Computed values

r2SCAN meta-GGA gives NiTe8Zr4 in P-3m1, no. 164 an atomic volume of 28 Å³/atom.
r2SCAN meta-GGA predicts that Mg2Mo3N8Ta2 in Cmcm, no. 63 has an atomic volume of 10 Å³/atom.
r2SCAN meta-GGA predicts that AsSiTi in P4/nmm, no. 129 has an atomic volume of 16 Å³/atom.
r2SCAN meta-GGA gives AlCaCrO4 in Pnma, no. 62 an atomic volume of 10 Å³/atom.
r2SCAN meta-GGA gives As4Au26HgNiP24Tl14 in Pm, no. 6 an atomic volume of 22 Å³/atom.
r2SCAN meta-GGA gives PtTa2W in P4/nmm, no. 129 an atomic volume of 17 Å³/atom.
HSE06 hybrid DFT predicts that Be2InLiSe4 in I-4, no. 82 has an atomic volume of 21 Å³/atom.
r2SCAN meta-GGA gives alabandite (MnS) an atomic volume of 17 Å³/atom. In experiments on it, the volume is 17.82 Å³/atom (diffraction).
r2SCAN meta-GGA gives BGe7HfIn7O28 in P1, no. 1 an atomic volume of 13 Å³/atom.
r2SCAN+rVV10 gives AsKZn in P6_3/mmc, no. 194 an atomic volume of 26 Å³/atom. As measured, it has a volume of 26.43 Å³/atom (diffraction).
HSEsol gives LiNi2Sb in Fm-3m, no. 225 an atomic volume of 13 Å³/atom.
r2SCAN meta-GGA predicts that B2CTh in R-3m, no. 166 has an atomic volume of 12 Å³/atom.
r2SCAN meta-GGA gives Al2Cu3O6Sc in P6_3/mcm, no. 193 an atomic volume of 11 Å³/atom.
r2SCAN meta-GGA gives Zn7Ge(SH)8Cl8 in P1 an atomic volume of 21 Å³/atom.
r2SCAN meta-GGA gives ScTiSi in P4/nmm an atomic volume of 18 Å³/atom.
r2SCAN+rVV10 predicts that Ge in P2/m, no. 10 has an atomic volume of 23 Å³/atom. Experiment gives Ge (Fd-3m) a volume of 22.63 Å³/atom (298 K, diffraction).